Simulation summary

formula	space group	case	functional	remark	cell volume per atom [Å^3/atom]	lab value
Ba3HfTiSnO9	P3m1, no. 156	-	SevenNet-l3i5 (machine-learned potential)	-	14.2	-
intermetallic TiIrHgAl	F-43m, no. 216	-	rVV10	-	16.7	-
Ga2AlAsTe3	Cm	-	PET-OMAD-S (machine-learned potential)	-	28.1	-
CsNaMgO2	C2/c	-	r²SCAN-L	-	16.6	-
copper indium bismuth selenide CuIn2BiSe2	I-4m2, no. 119	-	PET-OMat-S+D3(BJ) (machine-learned potential)	-	28.7	-
intermetallic Ba2AgGa	R3m, no. 160	-	DFT-r2SCAN	-	42.1	-
intermetallic LaPtIn3	I4mm, no. 107	-	r²SCAN+rVV10	-	24.5	-
MnO2	Pnnm	at 4.5 GPa	AM05	-	9.0	MnO2 (P42/mnm) at ambient pressure: volume 9.25 Å³/atom (diffraction)
C5N4	R3c, no. 161	under 0.5 GPa pressure	HSE06+D3	-	14.2	-
francium scandium telluride FrScTe2	P6_3/mmc, no. 194	-	DFT-PBEsol	-	35.1	-
In3Al2P4As	Imm2, no. 44	-	DFT-PBEsol	-	23.8	-
Hf2Mn	I4/mmm	-	r²SCAN+rVV10	-	17.6	-
BaGe2Si2	P-3m1	-	PET-OMat-S (machine-learned potential)	-	24.7	-
Pb3ZnSTe3	R3m, no. 160	-	PET-MAD-S 1.6 (machine-learned potential)	doubtful: this method may have relaxed the cell to another structure than the given one	30.7	-
BiSeBr	P21/m	-	r²SCAN+D3(BJ)	-	32.1	-
spinel cadmium aluminate	Fd-3m, no. 227	-	DFT-r2SCAN	-	10.5	-
In4PAsSb2	Pmm2, no. 25	(001) in-plane biaxial strain of +0.5%	optPBE-vdW	-	32.7	-
Ga2SbS4	I4/m	-	DFT (LDA)	-	21.5	-
CaCu4In	F-43m	+1.5% uniaxial strain along [001]	HSE03	-	16.2	-
barium triselenide	P-42_1m, no. 113	+2.4% uniaxial strain parallel to [100]	DFT-PBEsol	-	27.1	unstrained BaSe3 (P-421m): volume 28.15 Å³/atom (diffraction)
rutile-type calcium bromide	P4_2/mnm, no. 136	-	SevenNet-0 (machine-learned potential)	-	34.7	CaBr2 (Pnnm): volume 32.74 Å³/atom (diffraction)
Ge2Al3GaO8	P1, no. 1	-	DFT-r2SCAN	-	14.0	-
LiAg2SbS4	I-4, no. 82	-	DFT-r2SCAN	-	23.3	-
Mg3NBi	Pm-3m	at 5 GPa	DFT (LDA)	-	15.8	-